| crystal | space group | system | observed | method | remark | calculated bandgap [eV] |
|---|---|---|---|---|---|---|
| wurtzite AlSb | - | - | AlSb (F-43m): band gap = 1.6 eV (300 K) | GW (G0W0 from PBEsol) | - | 1.64 |
| HfWO4 | P4/mmm | - | - | HSEsol | - | 0.00 |
| Sr2ZrRuO6 | I4/m, No. 87 | -3% biaxial strain in the (001) plane | - | HSE06 | doubtful: the run may have ended in a false, metastable or unconverged electronic or spin state | 0.00 |
| TiVO4 | I-4m2, No. 119 | +1.5% biaxial strain in the (001) plane, other dimensions held | - | LDA | - | 0.00 |
| Cs2SnAs2 | Ibam, No. 72 | - | - | HSE06@PBE | - | 1.49 |
| VSeTe | R3m, No. 160 | - | - | PBE | - | 0.00 |
| Pt2PdNiSi4 | Pm | - | - | LDA | - | 0.00 |
| GaTe | R3m, No. 160 | - | GaTe (monoclinic layered, C2/m): band gap = 1.66 eV (photoluminescence) | HSE06@PBE | - | 0.49 |
| SnMoSe4 | P-6m2, No. 187 | - | - | PBE+D3(BJ) | - | 0.00 |
| ordered In0.75Ga0.25S | - | 2D form | - | HSE06@PBE | - | 2.45 |
| BAlN2 | P4/mmm, No. 123 | - | - | r2SCAN | - | 0.00 |
| Sb3AsSe3 | R3m | +2.4% uniaxial strain along [1-100], other dimensions held | - | PBE+D3(BJ) | - | 0.85 |
| Mo2S3Se | Imm2 | - | Mo2S3Se (alloy, P63/mmc): optical gap = 1.79 eV (1 layer, photoluminescence) | GFN1-xTB (tight binding) | doubtful: it relaxed to a cell whose proportions differ from the given one's by over 8% | 0.73 |
| Ru2GeSi | P21 | +4.5% uniaxial strain along [100] | unstrained RuSi0.5Ge0.5 (alloy, P213): band gap = 0.2 eV (electrical transport) | PBE | - | 0.00 |
| Ti2WMoAl12 | P4/mmm, No. 123 | - | - | PBE | - | 0.00 |
| PbTeO3 | P21/m | - | - | r²SCAN+rVV10 | - | 2.61 |